Task: estimate the Stillinger-Weber (force field) result for Cd$_{2}$ZnS$_{2}$Te (space group P3m1).
Answer: elastic constant C44 29.49 GPa, Poisson's ratio (Hill average) 0.293, longitudinal speed of sound in a polycrystal 4.647 km/s, transverse speed of sound in a polycrystal 2.514 km/s and elastic Debye temperature 282.9 K

Task: estimate the MACE-MPA-0 (machine-learned potential) result for Sc$_{2}$TiSiC (space group P4/mmm).
Answer: elastic constant C44 71.88 GPa, Poisson's ratio (Hill average) 0.225, longitudinal speed of sound in a polycrystal 7.684 km/s, transverse speed of sound in a polycrystal 4.580 km/s and elastic Debye temperature 597.2 K

Q: What does PBEsol give for Zr2MoRh (space group Fm-3m)?
A: The elastic constant C44 is 56.67 GPa, the Drude plasma energy (mean over directions) is 5.069 eV, the resistivity times mean free path, ρλ (mean over directions) is 9.785 10⁻¹⁶ Ω m², the Poisson's ratio (Hill average) is 0.316, the longitudinal speed of sound in a polycrystal is 5.484 km/s and the transverse speed of sound in a polycrystal is 2.843 km/s.

Task: estimate the PET-OMAD-S (machine-learned potential) result for BaMgAgGe$_{2}$ (space group I$\bar{4}$m2).
Answer: elastic constant C44 44.63 GPa, Poisson's ratio (Hill average) 0.229, longitudinal speed of sound in a polycrystal 4.114 km/s, transverse speed of sound in a polycrystal 2.440 km/s and elastic Debye temperature 283.4 K

Q: What does PBEsol give for CsCl-type FeSi (at 12 GPa)?
A: The elastic constant C44 is 140.6 GPa, the Poisson's ratio (Hill average) is 0.292, the longitudinal speed of sound in a polycrystal is 8.523 km/s, the transverse speed of sound in a polycrystal is 4.622 km/s and the elastic Debye temperature is 717.8 K.
In the lab, FeSi (P213) at ambient pressure shows a Debye temperature of 690 K (from elastic constants, ultrasonic elastic constants).

Q: What does PET-OMat-S (machine-learned potential) give for In$_{5}$P$_{2}$As$_{2}$Sb (space group I$\bar{4}$m2)?
A: The elastic constant C44 is 32.78 GPa, the Poisson's ratio (Hill average) is 0.279, the Vickers hardness (empirical estimate) is 3.738 GPa, the longitudinal speed of sound in a polycrystal is 3.983 km/s, the transverse speed of sound in a polycrystal is 2.206 km/s and the elastic Debye temperature is 236.5 K.

Task: estimate the MACE-MPA-0 (machine-learned potential) result for Ti$_{7}$NbC$_{4}$ (space group R3m).
Answer: elastic constant C44 49.08 GPa, Poisson's ratio (Hill average) 0.327, longitudinal speed of sound in a polycrystal 6.732 km/s, transverse speed of sound in a polycrystal 3.416 km/s and elastic Debye temperature 479.5 K

Q: What does PET-MAD-S 1.6 (machine-learned potential) give for CsRbNa$_{2}$Se$_{2}$ (space group P4mm)?
A: The elastic constant C44 is 8.81 GPa, the Poisson's ratio (Hill average) is 0.281, the longitudinal speed of sound in a polycrystal is 3.083 km/s, the transverse speed of sound in a polycrystal is 1.702 km/s and the elastic Debye temperature is 177.4 K.

Q: What does PET-OMat-S (machine-learned potential) give for RbNaZn$_{2}$Sb$_{2}$ (space group P$\bar{3}$m1)?
A: The elastic constant C44 is 10.29 GPa, the Poisson's ratio (Hill average) is 0.202, the longitudinal speed of sound in a polycrystal is 3.309 km/s, the transverse speed of sound in a polycrystal is 2.022 km/s and the elastic Debye temperature is 212.4 K.

Task: estimate the PET-MAD-S 1.6 (machine-learned potential) result for NaZnSb (space group P6$_{3}$/mmc).
Answer: elastic constant C44 20.64 GPa, Poisson's ratio (Hill average) 0.158, longitudinal speed of sound in a polycrystal 4.002 km/s, transverse speed of sound in a polycrystal 2.550 km/s and elastic Debye temperature 282.2 K

Q: What does PET-MAD-S 1.6 (machine-learned potential) give for In4GaN5 (space group I-4)?
A: The elastic constant C44 is 95.48 GPa, the Poisson's ratio (Hill average) is 0.314, the Vickers hardness (empirical estimate) is 9.428 GPa, the longitudinal speed of sound in a polycrystal is 5.820 km/s, the transverse speed of sound in a polycrystal is 3.033 km/s and the elastic Debye temperature is 412.9 K.

Q: What does PET-OMAD-S (machine-learned potential) give for GaAl$_{2}$As$_{2}$Sb (space group I$\bar{4}$m2)?
A: The elastic constant C44 is 42.48 GPa, the Poisson's ratio (Hill average) is 0.269, the Vickers hardness (empirical estimate) is 4.888 GPa, the longitudinal speed of sound in a polycrystal is 4.820 km/s, the transverse speed of sound in a polycrystal is 2.711 km/s and the elastic Debye temperature is 307.8 K.

Task: estimate the PET-MAD-S 1.6 (machine-learned potential) result for BaPdTe (space group P-6m2).
Answer: elastic constant C44 23.65 GPa, Poisson's ratio (Hill average) 0.299, longitudinal speed of sound in a polycrystal 3.676 km/s, transverse speed of sound in a polycrystal 1.968 km/s and elastic Debye temperature 211.7 K

Q: What does PBEsol give for MgLiCuZn (space group F$\bar{4}$3m)?
A: The elastic constant C44 is 47.19 GPa and the Poisson's ratio (Hill average) is 0.358.

Q: What does MACE-MPA-0 (machine-learned potential) give for Cs$_{3}$Nb$_{2}$BiO$_{9}$ (space group P$\bar{3}$m1)?
A: The elastic constant C44 is 57.54 GPa, the Poisson's ratio (Hill average) is 0.120, the longitudinal speed of sound in a polycrystal is 4.600 km/s, the transverse speed of sound in a polycrystal is 3.022 km/s and the elastic Debye temperature is 392.4 K.

Task: estimate the SevenNet-0 (machine-learned potential) result for CuCd2InS4 (space group I-42m).
Answer: elastic constant C44 23.74 GPa, Poisson's ratio (Hill average) 0.357, longitudinal speed of sound in a polycrystal 4.067 km/s, transverse speed of sound in a polycrystal 1.917 km/s and elastic Debye temperature 222.6 K